Calculated properties

| Crystal | Space group | System | experiment | Method | Remark | Result |
|---|---|---|---|---|---|---|
| Se | R-3m, #166 | external pressure of 1.5 GPa | Se (P21/c) at ambient pressure: volume 28.47 Å³/atom (173 K, diffraction) | LDA | - | volume 22.4 Å³ per atom |
| YRh2GaPb | P4/nmm, #129 | - | - | PBEsol | - | energy of formation -0.50 eV per atom |
| CrSiS3 | R-3, #148 | - | - | r2SCAN+rVV10 | not the ground state | density 3.100 g/cm³; mean distance to the nearest neighbour 2.206 Å; lattice constant a 5.921 Å; lattice constant c 18.66 Å; mean distance from the S site to its 3 nearest neighbours 2.349 Å |
| TiNiSi-type TiPtGe | - | [001], [100] shear strain component = +1.5% | - | MACE-MPA-0 (machine-learned potential) | - | energy relative to the unstrained cell 0.906 meV/atom; shear stress 1.217 GPa |